DFT results

- TiWN₂ in P6̄m2, No. 187, pressure: 2 GPa: DFT (r2SCAN) density of electronic states g(E) within roughly 0.2 eV on either side of the Fermi level 0.422 states/eV per atom, Fermi-surface average of v_F 2.484 10⁵ m/s
- CrAlO₂Cl₂ in Pmm2, No. 25, under uniaxial strain of +3% in the [010] direction, other dimensions fixed: SCAN (remark: doubtful) directionally averaged hole effective mass (harmonic mean) 1.381 mₑ
- PtPdCl₈ in Imm2, No. 44: DFT (PBE) density of electronic states g(E) within roughly 0.2 eV on either side of the Fermi level 0.591 states/eV per atom
- ordered CoGe₀.₂₅Si₀.₇₅ in R3, No. 146, -3% biaxial strain parallel to (101̄0): GFN1-xTB (tight binding) strain energy E_s 20.17 meV/atom, mean in-plane stress (negative in compression) -9.661 GPa
- B1 potassium iodide: PBE+D3(BJ) theoretical direct band gap 4.026 eV [observed: band gap 6.34 eV (rock salt, mostly low-temperature values)]
- In5AlN2Sb4 in P3m1: PET-OMAD-S (machine-learned potential) volume 26.4 Å³ per atom
- Co₂FeSi in Fm3̄m, No. 225: DFT (LDA) volume 10.3 Å³ per atom
- portlandite CaH₂O₂, -0.75% biaxial strain parallel to (0001): PBE0 theoretical bandgap energy 6.82 eV
- V4Ni4SnSi3 in P-43m: DFT (PBE) volume 14.5 Å³ per atom
- ordered Sr₀.₅Ca₀.₅F₂ in P4/nmm, No. 129: DFT (PBEsol) lattice parameter a 3.942 Å, c lattice constant 11.22 Å, ρ 3.878 g/cm³, mean nearest-neighbor separation 2.407 Å
- HfWCo in Fmmm, No. 69: DFT (PBEsol) largest Co–ligand distance in the first coordination shell 2.604 Å
- PtNiGe₂ in P2₁/m, No. 11: DFT (LDA) density of electronic states g(E) within roughly 0.2 eV on either side of the Fermi level 0.370 states/eV per atom
- TiAl (titanium aluminide) in P4/nmm, No. 129, under uniaxial strain of -1.5% in the [100] direction, other dimensions fixed: rSCAN theoretical bandgap energy 0.00 eV [observed: unstrained TiAl (P4/mmm): band gap 0 eV (metallic, no gap)]
- LaScO₃ (lanthanum scandate) in P3m1, No. 156: GW (G0W0 from PBE) theoretical bandgap energy 5.28 eV [observed: LaScO3 (Pnma): band gap 6.0 eV (onset of optical conductivity)]
- SnSi4Ge5 in I-4: DFT (LDA) bulk modulus K 79 GPa
- MgScYO₄ in Aem2, No. 39, pressure: 6 GPa: DFT (PBE) lattice parameter a 5.422 Å, b 5.345 Å, c lattice constant 11.19 Å, ρ 4.549 g/cm³, mean nearest-neighbor separation 1.990 Å, distance from oxygen to the closest atom in its first coordination shell 1.959 Å
- TlAl₂P₃ in I4̄m2, No. 119: WC electron band mass 0.10 mₑ
- SiO₂ (silica) in Fddd, No. 70: PBE+D3 directionally averaged hole effective mass (harmonic mean) 2.320 mₑ
- WMoSe4 in P-6m2, on the lattice of WMoS4: HSE06@PBE theoretical direct band gap 1.797 eV [observed: unstrained WMoSe4 (alloy, P63/mmc): smallest direct gap 1.6 eV (80 K, reflectance)]
- HgCd₂S₂Se in Imm2, No. 44, lattice fixed to that of HgZn₂S₂Se: PW91 directionally averaged hole effective mass (harmonic mean) 0.194 mₑ
- TiS₂ (titanium disulfide) in P3̄m1, No. 164, -3% biaxial strain parallel to (0001): DFT (LDA) volume 16.4 Å³ per atom [observed: unstrained TiS2 (P-3m1): volume 18.96 Å³/atom (diffraction)]
- CuPt-ordered InP₀.₅As₀.₅, uniaxial strain ∥ [0001]: -1%: GFN1-xTB (tight binding) strain energy E_s 0.599 meV/atom, tension-positive uniaxial stress -0.681 GPa
- zinc-blende ZnS in F-43m: GW (G0W0 from PBEsol) theoretical bandgap energy 3.33 eV [observed: band gap 3.54 eV (zincblende, 300 K, direct)]
- ordered Sn₀.₂₅Si₀.₇₅C in P3m1, No. 156, -3% biaxial strain parallel to (0001): GW (G0W0 from PBE) theoretical bandgap energy 1.26 eV